Computed values

ZnCdS₂ [Pmn2₁, #31], in the HgZnS₂ lattice | DD-RSH-CAM | computed minimum direct band gap 3.075 eV
Si₅C₂Ge₃ [R3m, #160], at a pressure of 4 GPa | HSE06 | computed E_g 0.00 eV
Ga4BAs5 [R3m] | r²SCAN+D4 | average volume per atom 20.7 Å³/atom
Ba2HfO4 [Pbam] | r²SCAN-L | hole eff. mass (directional harmonic avg.) 1.579 m_0
GaAlIn₂P₃As [Cm, #8], +0.5% isotropic strain within the (010) plane | TASK | computed E_g 1.86 eV
Y3ScCu4 [P4/mmm] | LDA | N(E) within ~0.2 eV of E_F 0.639 states/eV per atom
L12 Ir₃Ti, +2% isotropic strain within the (001) plane | LDA | lowest Γ-point phonon frequency excluding acoustic modes (imaginary reported as negative) 125.2 cm⁻¹
WY₆O₁₂ [R-3, #148] | HSE06 | average volume per atom 13.4 Å³/atom [experiment: volume 13.45 Å³/atom (diffraction)]